Simulation summary

With DFT (r2SCAN), we obtain for OsC₃O₃F₂ (space group P3₁, #144) a mean atomic volume of 20.1 Å3/atom.

With hybrid DFT (HSE06), we obtain for WMnNdNaO₆ (space group Pc, #7) a mean atomic volume of 12.3 Å3/atom.

With DFT (r2SCAN), we obtain for NaZr2(AsO4)3 (space group R-3c) a mean atomic volume of 15.7 Å3/atom. In the lab, NaZr2(AsO4)3 (R-3c) shows a volume of 15.52 Å³/atom (diffraction).

With DFT (r2SCAN), we obtain for HfSiTe (space group P4/nmm, #129) a mean atomic volume of 23.0 Å3/atom. Measurements on it find a volume of 21.84 Å³/atom (diffraction).

With r2SCAN+D4, we obtain for Hf₂N₃H₂ (space group P6₃/mmc, #194) a mean atomic volume of 10.3 Å3/atom.

Calculations on Sb₂O₅ (space group P2₁/c, #14) with hybrid DFT (HSE06) yield a mean atomic volume of 12.3 Å3/atom. Measurements on Sb2O5 (C2/c) find a volume of 11.37 Å³/atom (diffraction).

Calculations on Ce6SiO12 (space group R-3) with DFT (r2SCAN) yield a mean atomic volume of 14.2 Å3/atom.

With r2SCAN+rVV10, we obtain for Sc₄K₃Te₈ (space group R3̄m, #166) a mean atomic volume of 31.8 Å3/atom.

Calculations on Hf3N4 (space group Pnma) with DFT-PBEsol yield a mean atomic volume of 11.7 Å3/atom. In experiments on Hf3N4 (I-43d), the volume is 10.75 Å³/atom (diffraction).

Calculations on Al₆Ga₅Mg₂Li₁₁O₂₄ (space group C2/m, #12) with r2SCAN0 yield a mean atomic volume of 8.3 Å3/atom.

Calculations on Ti₃Hf₆Sc₃AsTe₂₃ (space group P31m, #157) with DFT (r2SCAN) yield a mean atomic volume of 30.7 Å3/atom.

With r2SCANh, we obtain for NbCuAg₁₅P₁₅N₃₂ (space group I4̄, #82) a mean atomic volume of 11.1 Å3/atom.

With DFT (r2SCAN), we obtain for Ga₁₅ZnCu₁₅CaTe₃₂ (space group P1, #1) a mean atomic volume of 27.8 Å3/atom.

Calculations on Tl₂LaCa (space group Fm3̄m, #225) with DFT (r2SCAN) yield a mean atomic volume of 30.2 Å3/atom.

Calculations on Al₃CuLa₂ (space group P6/mmm, #191) with DFT (r2SCAN) yield a mean atomic volume of 23.9 Å3/atom.

With DFT (r2SCAN), we obtain for Be₂CaSiO₅ (space group P31c, #159) a mean atomic volume of 9.3 Å3/atom.